crystal	space group	case	experiment	functional	remark	result
L12 Ni3Sn	Pm-3m	-	volume = 13.03 Å³/atom (diffraction)	PBEsol	-	cell volume per atom 12.4 Å³/atom
tetragonal Pd7Co	I4/mmm	-	-	PBEsol	not the ground state	cell volume per atom 14.1 Å³/atom
tetragonal Bi4Ge3O12	I4/mmm	+3% uniaxial strain parallel to [110]	unstrained Bi4Ge3O12 (eulytite, I-43d): band gap = 4.1 eV (298 K, approximate)	rev-vdW-DF2	-	calculated minimum direct energy gap 1.647 eV
monoclinic CsTaN2O8	C2/m	-	-	HSE06	-	calculated band-gap energy 3.62 eV
monoclinic Hf2TeSeH2Br2	Pm	-	-	MGGAC	doubtful	CBM effective mass 0.67 m₀
tetragonal CdSiP2	I-42d	-2.4% axial strain along [110] at fixed cross-section	unstrained CdSiP2 (chalcopyrite, I-42d): band gap = 2.2 eV (0 K)	evGW0@PBEsol	-	calculated band-gap energy 1.88 eV
monoclinic Fe2CoPd8	C2/m	-	-	PBEsol	-	calculated band-gap energy 0.00 eV
ZnB2GeN4	I-42m	-	-	PBEsol	-	ρ_calc 5.402 g/cm³; ⟨dNN⟩ 1.698 Å; cell length a 3.970 Å; unit cell dimension c 8.411 Å; average nearest-neighbor distance at the 4-coordinate B site 1.634 Å